Task: estimate the HSE06@PBE result for ZnTe (space group F-43m) (at 1 GPa).
Answer: calculated minimum direct energy gap 2.019 eV
Experimentally, ZnTe (cubic, F-43m) at ambient pressure has a band gap of 2.26 eV (300 K).

Task: estimate the HSE06@PBE result for Ga3In3S2Se4 (space group No. 8) (-2% uniaxial strain along [100]).
Answer: calculated minimum direct energy gap 1.294 eV

Task: estimate the PBE result for titanium orthosilicate (TiSiO4) (space group No. 31).
Answer: calculated minimum direct energy gap 1.705 eV

Task: estimate the rVV10 result for O6Pb2SnTi (space group No. 99) (-1% uniaxial strain along [110]).
Answer: calculated minimum direct energy gap 2.290 eV

Task: estimate the HSE06@PBE result for AlAs2Ga (space group No. 156).
Answer: calculated minimum direct energy gap 1.252 eV

Q: What does HSE06 give for tin(IV) sulfide (SnS2) (space group No. 122)?
A: The calculated minimum direct energy gap is 2.900 eV.
In the lab, SnS2 (P-3m1) shows a smallest direct gap of 2.88 eV (optical measurement).

Q: What does HSE06@PBE give for GeO4Si (space group No. 4) (at 2 GPa)?
A: The calculated minimum direct energy gap is 6.531 eV.

Task: estimate the HSE03 result for Hf3N8Zr3 (space group No. 44).
Answer: calculated minimum direct energy gap 1.722 eV

Task: estimate the HSE06@PBE result for Ge2ZnO3 (space group C2/m).
Answer: calculated minimum direct energy gap 3.133 eV

Q: What does HSE06@PBE give for potassium fluoride (KF) (space group No. 225) (at 2.5 GPa)?
A: The calculated minimum direct energy gap is 8.687 eV.
When KF (Fm-3m) at ambient pressure is measured, the band gap is 10.8 eV.

Task: estimate the PBE result for O6PbSrTi2 (space group No. 121) (+1% uniaxial strain along [001]).
Answer: calculated minimum direct energy gap 1.973 eV

Q: What does PBEsol give for Mg2O7Zn5 (space group No. 160) (+0.5% biaxial strain in the (10-10) plane)?
A: The calculated minimum direct energy gap is 0.907 eV.

Q: What does HSE06@PBE give for pyrite-type CdSe2 (space group No. 205) (+2% biaxial strain in the (001) plane, other dimensions held)?
A: The calculated minimum direct energy gap is 1.599 eV.

Q: What does PBEsol give for defect chalcopyrite cadmium gallium selenide (+2% biaxial strain in the (110) plane, other dimensions held)?
A: The calculated minimum direct energy gap is 1.249 eV.
When unstrained CdGa2Se4 (I-4) is measured, the smallest direct gap is 2.5 eV (photoconductivity).

Q: What does PBE give for MoS8W3 (space group No. 187)?
A: The calculated minimum direct energy gap is 1.519 eV.
In the lab, Mo0.25W0.75S2 (alloy, P63/mmc) shows a band gap of 2.27 eV (1 layer, 300 K, scanning tunnelling spectroscopy).

Task: estimate the PBE0@PBE result for BaCdFSb (space group No. 129).
Answer: calculated minimum direct energy gap 1.486 eV

Q: What does PBE give for As2Ga3P (space group No. 156) (+2.25% shear strain between [0001] and [1-100])?
A: The calculated minimum direct energy gap is 0.489 eV.

Task: estimate the optB88-vdW result for GeSi3 (space group No. 187) (+1.5% biaxial strain in the (11-20) plane).
Answer: calculated minimum direct energy gap 0.597 eV

Q: What does rev-vdW-DF2 give for YAl4N5 (space group R-3m) (+1% biaxial strain in the (10-10) plane)?
A: The calculated minimum direct energy gap is 1.267 eV.

Task: estimate the r2SCAN+D3(BJ) result for BiSbTe3 (space group P3m1) (+3% uniaxial strain along [11-20]).
Answer: calculated minimum direct energy gap 0.265 eV

Q: What does LDA give for Ge2Si (space group No. 74)?
A: The calculated minimum direct energy gap is 0.342 eV.

Q: What does HSE06@PBE give for indium sulphide (In2S3) (space group No. 9)?
A: The calculated minimum direct energy gap is 2.519 eV.
In experiments on In2S3 (β, I41/amd), the smallest direct gap is 2.0 eV (300 K, optical).

Q: What does HSE06 give for AuBr4Sb (space group No. 10) (at 1 GPa)?
A: The calculated minimum direct energy gap is 1.550 eV.

Task: estimate the PBE result for HfLi2MoO6 (space group No. 146).
Answer: calculated minimum direct energy gap 2.570 eV